## NaGaTe2 in I4/mcm, start: r²SCAN
G0W0 from r2SCAN results
lowest direct r2SCAN+G0W0 bandgap: 1.45 eV
offset of the smallest direct gap above the band gap in G0W0 starting from r2SCAN: 0.20 eV

## CdCrO4 in I41/a, No. 88, start: r²SCAN
G0W0 from r2SCAN results
lowest direct r2SCAN+G0W0 bandgap: 3.17 eV
offset of the smallest direct gap above the band gap in G0W0 starting from r2SCAN: 0.23 eV

## CdZn4Te5 in I-4, start: r²SCAN
G0W0 from r2SCAN results
lowest direct r2SCAN+G0W0 bandgap: 2.28 eV
offset of the smallest direct gap above the band gap in G0W0 starting from r2SCAN: 0.00 eV

## MgCd3Te4 in P-43m, No. 215, start: r²SCAN
G0W0 from r2SCAN results
lowest direct r2SCAN+G0W0 bandgap: 2.38 eV
offset of the smallest direct gap above the band gap in G0W0 starting from r2SCAN: 0.00 eV

## 4H-GaSe, start: r²SCAN
G0W0 from r2SCAN results
lowest direct r2SCAN+G0W0 bandgap: 2.21 eV
offset of the smallest direct gap above the band gap in G0W0 starting from r2SCAN: 0.00 eV
observed: GaSe (P63mc): band gap 2.3 eV (film, 3 layers, 77 K, scanning tunnelling spectroscopy)

## HgGa4Sb4Te in R3m, No. 160, start: r²SCAN
G0W0 from r2SCAN results
lowest direct r2SCAN+G0W0 bandgap: 0.46 eV
offset of the smallest direct gap above the band gap in G0W0 starting from r2SCAN: 0.00 eV

## Rb2ZnGeTe4 in I-42m, No. 121, start: r²SCAN
G0W0 from r2SCAN results
lowest direct r2SCAN+G0W0 bandgap: 2.08 eV
offset of the smallest direct gap above the band gap in G0W0 starting from r2SCAN: 0.29 eV

## chalcopyrite MgSiP2, start: r²SCAN
G0W0 from r2SCAN results
lowest direct r2SCAN+G0W0 bandgap: 2.34 eV
offset of the smallest direct gap above the band gap in G0W0 starting from r2SCAN: 0.00 eV
observed: band gap 2.2 eV